First-principles data

With PBEsol, we obtain for CaIn7Sn in Fmm2 a volume of 26 Å³ per atom.
With r2SCAN+rVV10, we obtain for NaBe4P3 in P-3m1 a volume of 15 Å³ per atom.
Calculations on Rb2PtTeSe in Imm2 with r2SCAN yield a volume of 32 Å³ per atom.
Calculations on orthorhombic PdS2 with r2SCAN yield a volume of 20 Å³ per atom. Experiment gives it a volume of 18.99 Å³/atom (diffraction).
Calculations on Ni2TiIn in Fm-3m with r2SCAN yield a volume of 14 Å³ per atom.
With r2SCAN+rVV10, we obtain for YAgTe2 in R-3m a volume of 29 Å³ per atom.
With HSE06, we obtain for thortveitite-type Sc2Ge2O7 in C2/m a volume of 12 Å³ per atom.
Calculations on InS in Fm-3m with PBEsol yield a volume of 22 Å³ per atom. Measurements on InS (Pnnm) find a volume of 23.29 Å³/atom (diffraction).
Calculations on V3IrB4 in P-6m2 with r2SCAN yield a volume of 9 Å³ per atom.
Calculations on SmBiV2O8 in I-4 with r2SCAN yield a volume of 13 Å³ per atom.
Calculations on Bi3SnIF in P-3m1 with r2SCAN+rVV10 yield a volume of 33 Å³ per atom.
With r2SCAN, we obtain for K2Au3In in Pmma a volume of 28 Å³ per atom.
With r2SCAN, we obtain for Ca3Y6Cu5Si5 in R3m a volume of 24 Å³ per atom.
With r2SCAN, we obtain for La9Pt7 in R-3 a volume of 27 Å³ per atom.
With r2SCAN, we obtain for Nb2W in I4/mmm a volume of 17 Å³ per atom.
With r2SCAN+rVV10, we obtain for Na3PO4 in Cmcm a volume of 14 Å³ per atom.
Calculations on PrOsC2 in Amm2 with r2SCAN yield a volume of 15 Å³ per atom.
With r2SCAN, we obtain for ScNiP in Pnma a volume of 14 Å³ per atom.
With vdW-DF3-opt2, we obtain for 3R-MoTe2 in R3m a volume of 25 Å³ per atom. In the lab, MoTe2 (P63/mmc) shows a volume of 24.96 Å³/atom (diffraction).
With r2SCAN+rVV10, we obtain for Ca2PbI6 in P-31m a volume of 41 Å³ per atom.
With vdW-DF3-opt2, we obtain for AgMgCl3 in R-3 a volume of 22 Å³ per atom.
Calculations on Sr2Mg17 in R-3m with r2SCAN yield a volume of 26 Å³ per atom. Experiment gives Sr2Mg17 (P63/mmc) a volume of 26.19 Å³/atom (diffraction).
With r2SCAN, we obtain for Ti2In5 in Cmmm a volume of 22 Å³ per atom.
Calculations on MgP2O6 in C2/c with r2SCAN+rVV10 yield a volume of 12 Å³ per atom.